PBEsol predicts that Na3AsSe4 (P-42_1c) has a shear modulus (Hill average) of 7.74 GPa, a Young's modulus (Hill average) of 20.83 GPa, an elastic constant C11 of 38.61 GPa, an elastic constant C12 of 14.65 GPa, an elastic constant C13 of 15.10 GPa and an elastic constant C33 of 35.08 GPa. PET-OMAD-S (machine-learned potential) gives Pb3SiGe2Sn2 (Fmm2) a shear modulus (Hill average) of 17.48 GPa, a Young's modulus (Hill average) of 45.99 GPa, a highest zone-centre vibration of the computed cell of 302.9 cm⁻¹ and an energy of mixing from Si2GeSn and Pb2GeSn in the Pmm2 structure of 43.47 meV/atom. PET-MAD-S 1.6 (machine-learned potential) predicts that Cs2HF (R-3m) has a shear modulus (Hill average) of 8.84 GPa, a Young's modulus (Hill average) of 22.22 GPa, an elastic constant C11 of 26.07 GPa, an elastic constant C12 of 7.89 GPa, an elastic constant C13 of 11.75 GPa and an elastic constant C33 of 22.36 GPa. GFN1-xTB (tight binding) predicts that altaite (PbTe) has a shear modulus (Hill average) of 49.87 GPa, a Young's modulus (Hill average) of 127.9 GPa, an elastic constant C11 of 322.1 GPa, an elastic constant C12 of -14.20 GPa, an elastic constant C44 of 14.95 GPa and a Poisson's ratio (Hill average) of 0.282. Measurements on it find a shear modulus of 21.1 GPa (300 K, ultrasonic pulse-echo), a Young's modulus of 58 GPa, a C11 of 107.95 GPa (single crystal, 303.2 K), a C12 of 7.65 GPa (303.2 K, measured by Houston et al.), a C44 of 13.43 GPa (single crystal, 303.2 K) and a Poisson's ratio of 0.256 (isotropic average of measured elastic constants). PET-OMat-S (machine-learned potential) gives Hf4CN2 (I4/mmm) a shear modulus (Hill average) of 121.6 GPa, a Young's modulus (Hill average) of 305.6 GPa, an elastic constant C11 of 411.1 GPa, an elastic constant C12 of 117.5 GPa, an elastic constant C13 of 114.0 GPa and an elastic constant C33 of 370.4 GPa. MACE-MPA-0 (machine-learned potential) predicts that Zr3Si3N8 (Pm) has a shear modulus (Hill average) of 28.75 GPa, a Young's modulus (Hill average) of 80.18 GPa, a highest zone-centre vibration of the computed cell of 765.6 cm⁻¹, a Poisson's ratio (Hill average) of 0.394, a longitudinal speed of sound in a polycrystal of 6.400 km/s and a transverse speed of sound in a polycrystal of 2.675 km/s. PET-MAD-S 1.6 (machine-learned potential) gives Al2PSb (C2) a shear modulus (Hill average) of 35.43 GPa and a Young's modulus (Hill average) of 89.47 GPa. PET-OMAD-S (machine-learned potential) predicts that MoW2O9 (P-3m1) has a shear modulus (Hill average) of 120.7 GPa, a Young's modulus (Hill average) of 307.6 GPa, a highest zone-centre vibration of the computed cell of 1010 cm⁻¹, a Poisson's ratio (Hill average) of 0.274, a longitudinal speed of sound in a polycrystal of 7.960 km/s and a transverse speed of sound in a polycrystal of 4.440 km/s. GFN1-xTB (tight binding) gives Al6SbP2As3 (P31m) a shear modulus (Hill average) of 29.79 GPa, a Young's modulus (Hill average) of 78.27 GPa, a highest zone-centre vibration of the computed cell of 423.3 cm⁻¹, a Poisson's ratio (Hill average) of 0.314, a Vickers hardness (empirical estimate) of 4.499 GPa and a longitudinal speed of sound in a polycrystal of 5.521 km/s. SevenNet-0 (machine-learned potential) gives Ca8Bi3SbO2 (Amm2) a shear modulus (Hill average) of 20.90 GPa, a Young's modulus (Hill average) of 53.81 GPa, a highest zone-centre vibration of the computed cell of 313.3 cm⁻¹, an energy of mixing from Ca4Sb2O and Ca4Bi2O in the I4/mmm structure of 1.390 meV/atom, a Poisson's ratio (Hill average) of 0.287 and a longitudinal speed of sound in a polycrystal of 3.794 km/s. MACE-MPA-0 (machine-learned potential) gives YTaO4 (P2_1) a shear modulus (Hill average) of 76.65 GPa and a Young's modulus (Hill average) of 197.8 GPa. When YTaO4 (P2/c) is measured, the Young's modulus is 182 GPa (film, nanoindentation). PBE predicts that ordered Cd0.25Hg0.75S0.25Te0.75 (Pmm2) has a shear modulus (Hill average) of 13.01 GPa, a Young's modulus (Hill average) of 34.91 GPa, a Poisson's ratio (Hill average) of 0.342, a longitudinal speed of sound in a polycrystal of 2.808 km/s, a transverse speed of sound in a polycrystal of 1.375 km/s and an elastic Debye temperature of 141.8 K.